Calculated properties

As measured, BP (F-43m) has a formation enthalpy of -115 kJ/mol (give or take 0.024, from β-rhombohedral boron and white phosphorus, at 298 K, by fluorine combustion calorimetry). According to DFT (LDA), zinc-blende BP (F-43m) has a formation energy per atom of -0.45 eV atom⁻¹. According to DFT (PBE), Pd7Al2Ga2 (P-6m2) has a cell volume per atom of 15.9 Å3/atom. In experiments on SrF2 (Fm-3m), the highest zone-centre phonon is 383 cm⁻¹ (fluorite, 300 K). According to WC, strontiofluorite (SrF₂) (remark: without LO-TO splitting) has a highest optical phonon frequency at Γ of 284 1/cm. Measurements on Pt (Fm-3m) find a volume of 15.08 Å³/atom (diffraction). At the GFN1-xTB (tight binding) level, cubic Pt (Fm3̄m, #225) shows a cell volume per atom of 17.3 Å3/atom. At the PET-MAD-S 1.6 (machine-learned potential) level, orthorhombic CdHgSTe (Pmm2, #25) (+0.5% (001) biaxial strain) shows an energy difference ΔE with respect to the unstrained lattice of 0.194 meV atom⁻¹ and an average in-plane normal stress (+ tensile, − compressive) of 0.202 GPa. At the DFT (r2SCAN) level, monoclinic Si₄C (Cm, #8) (+1% (0001) biaxial strain) shows a cell volume per atom of 16.2 Å3/atom. According to WC, TlGeI3 (Cmcm) (remark: doubtful) has a me* of 0.28 mₑ. At the AM05 level, rhombohedral ordered Sr₀.₅Ca₀.₅O (R3̄m, #166) (at 4 gigapascals) shows a cell volume per atom of 14.8 Å3/atom. According to WC, antifluorite K2Se (Fm-3m) (on the lattice of K2S) (remark: without LO-TO splitting) has a highest optical phonon frequency at Γ of 149 1/cm. According to SevenNet-0 (machine-learned potential), cubic PbSnHfRuO₆ (F4̄3m, #216) has a formation energy per atom of -1.70 eV atom⁻¹. In the lab, CsGeI3 (R3m) shows a band gap of 1.6 eV. At the MS2 level, rhombohedral CsGeI₃ (R3m, #160) shows a calculated Eg (direct) of 0.935 eV. At the MACE-MPA-0 (machine-learned potential) level, orthorhombic Na₃LiZn₂S₄ (Imm2, #44) shows a K0 of 29 GPa.